First-principles data

In the lab, SrTiO3 (Pm-3m) shows a = 3.905 Å (cubic perovskite, single crystal, XRD) and a density of 5.12 g/cm³ (293 K). With PBEsol, we obtain for cubic SrTiO3 a lattice parameter along the a axis of 3.896 Å, a crystallographic density Dx of 5.153 g cm⁻³, a mean distance to the closest neighbouring atom of 2.109 Å and an average distance from Ti to its 6 nearest neighbors of 1.948 Å. With PBE+D3(BJ), we obtain for a Bi-on-Mo substitution (Bi_Mo) (site 2 of 2) in WMo2S6 (space group Cm, monoclinic) (1 in 6) a lattice parameter along the a axis of 12.01 Å, a lattice constant b of 3.254 Å, a cell parameter along the c axis of 9.566 Å, an average distance from the impurity site to the 6 nearest atoms of 2.661 Å and a ΔV_atom/V_atom of 5.054 %. Calculations on a Si-on-Al substitution (Si_Al) (site 8 of 8) in Al8Se7S (space group Cm, monoclinic) (1 in 16) with PBE+D3(BJ) yield a lattice parameter along the a axis of 32.96 Å, a lattice constant b of 3.693 Å, a cell parameter along the c axis of 6.393 Å, an average distance from the impurity site to the 4 nearest atoms of 2.416 Å and a ΔV_atom/V_atom of -1.231 %. As measured, LaBO3 (P21/m) has a = 6.348, b = 5.084, c = 4.186 Å (diffraction, on the paper's own axes). Calculations on H-LaBO3 with PBE yield a lattice parameter along the a axis of 4.189 Å, a lattice constant b of 5.129 Å and a cell parameter along the c axis of 6.428 Å. Calculations on In3Al3AsSb5 (space group Pmm2, orthorhombic) with r2SCAN yield a lattice parameter along the a axis of 4.433 Å, a lattice constant b of 4.448 Å and a cell parameter along the c axis of 18.86 Å. Experimentally, Mg2SiO4 (forsterite, Pnma) has a density of 3.27 g/cm³ (printed as specific gravity). With PBEsol, we obtain for Mg2SiO4 (space group Pbam, orthorhombic) a lattice parameter along the a axis of 5.005 Å, a lattice constant b of 8.781 Å, a cell parameter along the c axis of 2.815 Å, a crystallographic density Dx of 3.777 g cm⁻³, a mean distance to the closest neighbouring atom of 1.869 Å and a min. internuclear distance of 1.758 Å. Calculations on GeSiS4 (space group I-4) with PBEsol yield a lattice parameter along the a axis of 5.546 Å and a cell parameter along the c axis of 8.806 Å. Experiment gives LiC (Immm) a = 3.652, b = 4.831, c = 5.434 Å (diffraction, on the paper's own axes). Calculations on LiC (space group Immm, orthorhombic) with PBEsol yield a lattice parameter along the a axis of 3.598 Å and a lattice constant b of 4.838 Å. Calculations on InAlPAs (space group R3m, rhombohedral) with PBE yield a lattice parameter along the a axis of 4.135 Å, a cell parameter along the c axis of 20.20 Å, a crystallographic density Dx of 4.125 g cm⁻³, a mean distance to the closest neighbouring atom of 2.453 Å and an average distance from As to its 4 nearest neighbors of 2.552 Å. Calculations on a Cd-on-Al substitution (Cd_Al) (site 2 of 4) in Al4Se3S (space group P3m1, trigonal) (1 in 16) with PBE+D3(BJ) yield a lattice parameter along the a axis of 3.719 Å, a cell parameter along the c axis of 15.88 Å, an average distance from the impurity site to the 4 nearest atoms of 2.612 Å and a ΔV_atom/V_atom of -0.250 %. Calculations on C substituting for N in GaAl3N4 (space group P-43m) (1 in 16) with PBEsol yield a lattice parameter along the a axis of 4.425 Å, an average distance from the impurity site to the 4 nearest atoms of 1.957 Å and a ΔV_atom/V_atom of 1.087 %. With PBEsol, we obtain for CSi7 (space group P3m1) a lattice parameter along the a axis of 3.638 Å, a cell parameter along the c axis of 12.22 Å, a crystallographic density Dx of 2.473 g cm⁻³, a mean distance to the closest neighbouring atom of 2.181 Å and a min. internuclear distance of 1.925 Å. Calculations on In2AsSb (space group R-3m, rhombohedral) with PBE yield a lattice parameter along the a axis of 4.125 Å and a cell parameter along the c axis of 21.49 Å. With PBEsol, we obtain for HfZrTi2Si8 (space group C222) a lattice parameter along the a axis of 4.908 Å, a lattice constant b of 8.713 Å and a cell parameter along the c axis of 8.397 Å. With PBEsol, we obtain for Pb2SSe (space group P3m1, trigonal) a lattice parameter along the a axis of 5.045 Å, a cell parameter along the c axis of 6.021 Å, a crystallographic density Dx of 6.575 g cm⁻³, a mean distance to the closest neighbouring atom of 2.913 Å and a min. internuclear distance of 2.913 Å. With PBE, we obtain for a B-on-Si substitution (B_Si) in SnSiGe2 (space group R3m, rhombohedral) (25% B) a lattice parameter along the a axis of 4.061 Å, a cell parameter along the c axis of 20.48 Å, an average distance from the impurity site to the 4 nearest atoms of 2.220 Å and a ΔV_atom/V_atom of -5.550 %. Calculations on a Te-on-Se substitution (Te_Se) in NaCl-type CaSe (1 in 16) with r2SCAN yield a lattice parameter along the a axis of 5.974 Å, an average distance from the impurity site to the 6 nearest atoms of 3.072 Å and a ΔV_atom/V_atom of 1.554 %. With PBEsol, we obtain for Rb4GeS4 (space group P-43m) a lattice parameter along the a axis of 6.563 Å, a crystallographic density Dx of 3.189 g cm⁻³, a mean distance to the closest neighbouring atom of 2.692 Å and an average distance from Ge to its 4 nearest neighbors of 2.246 Å. With LDA, we obtain for Ge substituting for Sb (next to 2 Al and 2 Ga) in GaAl3Sb4 (space group P-4m2) (1 in 16) a lattice parameter along the a axis of 4.292 Å, a cell parameter along the c axis of 12.23 Å, an average distance from the impurity site to the 4 nearest atoms of 2.452 Å and a ΔV_atom/V_atom of -1.376 %. With r2SCAN, we obtain for a C-on-N substitution (C_N) (site 2 of 5) in Ga6N5P (space group P3m1, trigonal) (1 in 15) a lattice parameter along the a axis of 3.272 Å, a cell parameter along the c axis of 16.40 Å, an average distance from the impurity site to the 4 nearest atoms of 1.953 Å and a ΔV_atom/V_atom of -0.073 %. With PBE, we obtain for an In-on-Mg substitution (In_Mg) (site 1 of 4) in Mg6CuSn (space group Amm2, orthorhombic) (16.7% In) a lattice parameter along the a axis of 5.181 Å, a lattice constant b of 6.120 Å, a cell parameter along the c axis of 10.94 Å and an average distance from the impurity site to the 12 nearest atoms of 3.149 Å. With r2SCAN, we obtain for an In-on-Si substitution (In_Si) (site 1 of 2) in TaSiC2 (space group P3m1, trigonal) (1 in 8) a lattice parameter along the a axis of 3.271 Å, a cell parameter along the c axis of 10.88 Å, an average distance from the impurity site to the 4 nearest atoms of 2.178 Å and a ΔV_atom/V_atom of 2.778 %. With PBEsol, we obtain for GaBP2 (space group R3m) a lattice parameter along the a axis of 3.508 Å and a cell parameter along the c axis of 17.58 Å. With PBEsol, we obtain for As substituting for S (site 1 of 2) in Ge6S2SeTe3 (space group P1) (1 in 4) a lattice parameter along the a axis of 3.975 Å, a lattice constant b of 6.822 Å, a cell parameter along the c axis of 10.88 Å, an average distance from the impurity site to the 3 nearest atoms of 2.604 Å and a ΔV_atom/V_atom of -0.461 %.